Na2MoO4 (Fd-3m)
functional: PBEsol+U
harmonic mean of the directional hole effective masses: 6.375 m₀

indium aluminum phosphide (In3AlP4) (R3m, No. 160)
functional: GGA-PBEsol
volume per atom: 24.1 A^3/atom

Ti2VPtAl4 intermetallic (Pmmm, No. 47), under 4 GPa pressure
functional: GGA-PBE
net spin moment: 0.25 Bohr magnetons per atom

In3AsSb2 (I-4m2, No. 119), under biaxial strain of +2.25% in the (001) plane
functional: r²SCAN
strain energy: 6.362 meV/atom
mean in-plane stress (negative in compression): 1.362 GPa

double perovskite strontium zinc tungstate (P21/c, No. 14), +0.75% axial strain in the [010] direction
functional: GGA-PBEsol
remark: doubtful
electron band mass: 1.83 m₀

zirconium orthosilicate (ZrSiO4) (I-4m2, No. 119)
functional: GGA-PBEsol
remark: without LO-TO splitting
highest optical phonon frequency at Γ: 781 cm⁻¹
measured: ZrSiO4 (zircon, tetragonal, I41/amd): highest zone-centre phonon 1008 cm⁻¹ (Raman spectroscopy)

B2 AuZn
functional: r²SCAN
remark: doubtful
⟨v_F⟩: 15.50 10⁵ m/s

tungsten molybdenum oxide (W3MoO12) (P4, No. 75), under biaxial strain of +1.5% in the (001) plane
functional: GGA-PBE
strain energy: 2.783 meV/atom
mean in-plane stress (negative in compression): 3.153 GPa

CsCl-type PtAl
functional: GGA-PBEsol
volume per atom: 14.3 A^3/atom

Pb2SbCl (P3m1, No. 156)
functional: HSE06
calculated band gap: 0.62 eV

InBAsSb (Pmm2), at 4.5 GPa
functional: GGA-PBEsol
volume per atom: 21.1 A^3/atom

Ba2TiSnO6 (P4/mmm)
functional: HSE06
calculated band gap: 3.23 eV

indium gallium aluminum antimonide (InGaAlSb3) (P3m1, No. 156)
functional: GGA-PBEsol
remark: doubtful
polycrystalline shear modulus in the Voigt-Reuss-Hill approximation: 23.00 GPa
Hill Young's modulus E_H: 59.60 GPa
elastic stiffness c11: 80.15 GPa
elastic stiffness c12: 38.14 GPa
elastic stiffness c13: 26.43 GPa
elastic stiffness c33: 95.34 GPa

Li8HfO6 (R-3), at 9 GPa
functional: GGA-PBEsol
calculated smallest direct gap: 5.911 eV

cadmium tin magnesium oxide (CdSnMgO3) (P4mm, No. 99), under 4 GPa pressure
functional: CHGNet 0.3.0+D3(BJ) (machine-learned potential)
volume per atom: 12.9 A^3/atom

Pb2SnS3 (P-3m1)
functional: GGA-PBEsol
volume per atom: 25.0 A^3/atom

Ti2CoSi (F-43m), -2% biaxial strain in the (001) plane
functional: MACE-MPA-0 (machine-learned potential)
strain energy: 4.238 meV/atom
mean in-plane stress (negative in compression): -2.251 GPa

La4Y2O9 (C2/m), +0.8% biaxial strain in the (001) plane
functional: PET-OMAD-S (machine-learned potential)
remark: doubtful: it relaxed to a cell whose proportions differ from the given one's by over 8%
volume per atom: 15.5 A^3/atom

TaCu (R-3m)
functional: GGA-PBEsol
unit-cell parameter a: 2.760 Å
unit-cell parameter c: 13.70 Å
ρ: 13.48 g/cm^3
average nearest-neighbour interatomic distance: 2.760 Å
shortest center-to-vertex distance in the Ta coordination polyhedron: 2.760 Å
maximum first-shell bond length around tantalum: 2.784 Å

Heusler NbRu2Al
functional: GGA-PBEsol
average DOS within approximately ±0.2 eV of the Fermi level: 0.081 states/eV per atom

indium gallium nitride (InGaN2) (P-4m2, No. 115), under biaxial strain of -3% in the (001) plane
functional: r²SCAN
volume per atom: 13.0 A^3/atom

thulium iron carbide (Tm3Fe13C2) (P6/mmm, No. 191)
functional: GGA-PBE
unit-cell parameter a: 5.011 Å
unit-cell parameter c: 10.72 Å

HgO (P3221), +1.5% biaxial strain in the (0001) plane
functional: LDA
volume per atom: 15.6 A^3/atom
measured: unstrained HgO (Imm2): volume 16.13 Å³/atom (diffraction)

rocksalt yttrium monophosphide (Fm-3m, No. 225)
functional: PBE+SOC
volume per atom: 22.8 A^3/atom
measured: volume 22.69 Å³/atom (diffraction)

magnesium cadmium zinc oxide (MgCdZnO3) (P3m1, No. 156), under biaxial strain of +1% in the (11-20) plane
functional: GW (G0W0@PBE)
calculated band gap: 2.24 eV

Ag3Cu3Sn2 intermetallic (Pmm2, No. 25), under biaxial strain of -2% in the (001) plane
functional: MACE-MPA-0 (machine-learned potential)
volume per atom: 16.9 A^3/atom

FeB-type titanium monosilicide, -2% axial strain in the [100] direction
functional: GGA-PBE
volume per atom: 14.8 A^3/atom

cesium hexafluorobismuthate (CsBiF6) (R-3, No. 148), +1% (0001) biaxial strain, out-of-plane dimension fixed
functional: PET-OMat-S (machine-learned potential)
strain energy: 0.288 meV/atom
mean in-plane stress (negative in compression): 0.199 GPa

Cd4SSeTe2 (P3m1, No. 156)
functional: B3LYP
calculated band gap: 1.15 eV

lead titanium tin oxide (Pb2TiSnO6) (P4/mmm, No. 123)
functional: SevenNet-0 (machine-learned potential)
polycrystalline shear modulus in the Voigt-Reuss-Hill approximation: 84.34 GPa
Hill Young's modulus E_H: 216.7 GPa
elastic stiffness c11: 276.9 GPa
elastic stiffness c12: 115.6 GPa
elastic stiffness c13: 108.3 GPa
elastic stiffness c33: 289.5 GPa

niobium tantalum palladium silicide (Nb2TaPdSi4) (Pm, No. 6)
functional: GGA-PBEsol
average DOS within approximately ±0.2 eV of the Fermi level: 0.421 states/eV per atom

tungsten molybdenum selenide (WMoSe4) (P-6m2, No. 187)
functional: rVV10
remark: without LO-TO splitting
highest optical phonon frequency at Γ: 330 cm⁻¹